rocksalt potassium chloride
functional: HSE
computed band-gap energy: 6.50 eV
observed: band gap 8.6 eV (rocksalt, 80 K, direct, Γ15(3/2)-Γ1 interband threshold, optical absorption)

LiCu₂Al in #225, in the unit cell of LiAg₂Al
functional: LDA
computed band-gap energy: 0.00 eV

cubic aluminum antimonide, at a pressure of 2 GPa
functional: PBE+D3(BJ)
computed band-gap energy: 1.21 eV
observed: AlSb (zincblende, F-43m) at ambient pressure: band gap 1.58 eV (300 K)

YScGa2N4 in P4mm
functional: HSE03
computed band-gap energy: 1.35 eV

dolomite CaMgC₂O₆
functional: GGA-PBE
computed band-gap energy: 5.07 eV

WSiC₂ in #160
functional: LAK
computed band-gap energy: 0.00 eV

Ba2LaIrO6 in R-3, on the lattice of Ba2LaTaO6
functional: GGA-PBEsol
computed band-gap energy: 0.00 eV

rhombohedral potassium niobate, -0.75% isotropic strain within the (0001) plane
functional: GGA-PBEsol
computed band-gap energy: 2.08 eV

zincblende boron arsenide, at a pressure of 3 GPa
functional: GGA-PBEsol
computed band-gap energy: 1.06 eV
observed: BAs (zincblende, F-43m) at ambient pressure: band gap 1.83 eV (single crystal, UV-Vis transmission)

CrB-type calcium monosilicide
functional: BLYP
computed band-gap energy: 0.00 eV

LiI in P63mc, +4.5% shear strain between [11-20] and [0001]
functional: HSE06@PBE
remark: doubtful: the cells may differ in a second way, such as a distortion that only some of them made, so their differences needn't come from the stated change
computed band-gap energy: 5.22 eV
observed: LiI (P63mc): optical gap 6.12 eV (film, exciton spectrum)

W₂RuCu in #139
functional: GGA-PBEsol
computed band-gap energy: 0.00 eV

B₄AsN₃ in #215
functional: revPBE
computed band-gap energy: 0.62 eV

ordered Mg₀.₅Zn₀.₅Te in #115
functional: HSEsol
computed band-gap energy: 2.38 eV

PtAuCu6 in Fm-3m
functional: GGA-PBEsol
computed band-gap energy: 0.00 eV

rock-salt CaS in Fm-3m
functional: LDA
computed band-gap energy: 1.97 eV
observed: band gap 4.5 eV

α-titanium, at a pressure of 4.5 GPa
functional: r²SCAN
computed band-gap energy: 0.00 eV
observed: Ti (P63/mmc) at ambient pressure: band gap 0 eV (a metal, no gap)

CaCN2 in R-3m, at 10 GPa
functional: GGA-PBEsol
computed band-gap energy: 3.56 eV

diamond cubic silicon in #227, at a pressure of 4 GPa
functional: GGA-PBE
computed band-gap energy: 0.54 eV
observed: Si (Fd-3m) at ambient pressure: band gap 1.1 eV (bulk)

niobium carbide (NbC) in #221, in the unit cell of NbO
functional: r²SCAN
computed band-gap energy: 0.00 eV
observed: unstrained NbC (NaCl type, Fm-3m): band gap 0 eV (a metal, no gap)

KYO₂ in #166, in the unit cell of KLaO₂
functional: PBE0
computed band-gap energy: 5.50 eV

In₂AlN₃ in #119, under uniaxial strain of +3.6% in the [001] direction, other dimensions fixed
functional: HSE06@PBE
computed band-gap energy: 1.29 eV

B1 cesium hydride
functional: LDA
computed band-gap energy: 1.75 eV
observed: band gap 4.4 eV (at zero pressure)

PtS in P42/mmc, +1% uniaxial strain along [001]
functional: optB88-vdW
computed band-gap energy: 0.21 eV
observed: PtS (tetragonal, B17, P42/mmc): band gap 0.64 eV (polycrystal, thermal gap, p-type)

ordered Zn₀.₅Hg₀.₅Se in #115
functional: revPBE+D3
computed band-gap energy: 0.31 eV

TaReMoP₃ in #174
functional: PBE+rVV10L
computed band-gap energy: 0.00 eV

zincblende beryllium telluride, at a pressure of 1 GPa
functional: HSEsol
computed band-gap energy: 2.51 eV
observed: BeTe (zinc blende, F-43m) at ambient pressure: band gap 2.8 eV (300 K, indirect, optical reflection)

B1 lithium chloride, at a pressure of 2.5 GPa
functional: GW (G0W0@PBE)
computed band-gap energy: 9.36 eV
observed: LiCl (NaCl structure, Fm-3m) at ambient pressure: band gap 9.4 eV

rubidium hexafluorosilicate (Rb₂SiF₆) in #225
functional: HSE
computed band-gap energy: 9.64 eV

half-Heusler titanium nickel tin
functional: SCAN
computed band-gap energy: 0.55 eV

Nb₂BAs in #194, in the unit cell of Nb₂CAs
functional: GGA-PBE
computed band-gap energy: 0.00 eV

3C-SiC in F-43m, +3% uniaxial strain along [111]
functional: HSE
computed band-gap energy: 2.14 eV
observed: unstrained SiC (3C, F-43m): band gap 2.36 eV (300 K)